DFT results

According to HSE06, TaRhSr2O6 [I4/m] has a computed band-gap energy of 3.03 eV. At the HSE06 level, LiLaSiO4 [Pbcn] shows a computed band-gap energy of 6.54 eV. At the an optimally tuned hybrid with spin-orbit coupling level, TaCuRb2S4 [Fddd] shows a computed band-gap energy of 4.23 eV. According to HSE06, GaMg4LiO6 [C2/m] has a computed band-gap energy of 6.12 eV. At the DD-RSH-CAM with spin-orbit coupling level, ZnGeAsP [I212121] shows a computed band-gap energy of 1.65 eV. At the r²SCAN level, MgNaI3 [C2/m] shows a computed band-gap energy of 3.91 eV. At the r²SCAN level, Al4Pt15Np [P3m1] shows a computed band-gap energy of 0.00 eV. According to r²SCAN, Sc2AuNaO4 [P-3m1] has a computed band-gap energy of 2.48 eV. According to HSE06, HfAsO4Cl [C2/m] has a computed band-gap energy of 5.05 eV. According to HSE06, Ba2OTe [P4/nmm] has a computed band-gap energy of 2.64 eV. As measured, it has an optical gap of 2.93 eV (for light polarised perpendicular to c, at an unstated temperature, by optical absorption, on a thin flake of a single crystal). According to PBE, CrY2H6 [Fm-3m] has a computed band-gap energy of 0.29 eV. At the HSE06 level, LaI3 [Cmcm] shows a computed band-gap energy of 2.85 eV. Experiment gives it a band gap of 3.3 eV. According to PBE, GdO2H [R-3m] has a computed band-gap energy of 3.24 eV. According to DD-r2SCANH with spin-orbit coupling, BaNa2P4O12 [P4/nbm] has a computed band-gap energy of 9.89 eV. According to HSE06, CaAl2Si2-type Cd2BaAs2 has a computed band-gap energy of 0.92 eV. When Cd2BaAs2 (P-3m1) is measured, the band gap is 0.73 eV (powder, photoluminescence). At the HSE06 level, PtK2Te2 [Immm] shows a computed band-gap energy of 1.54 eV.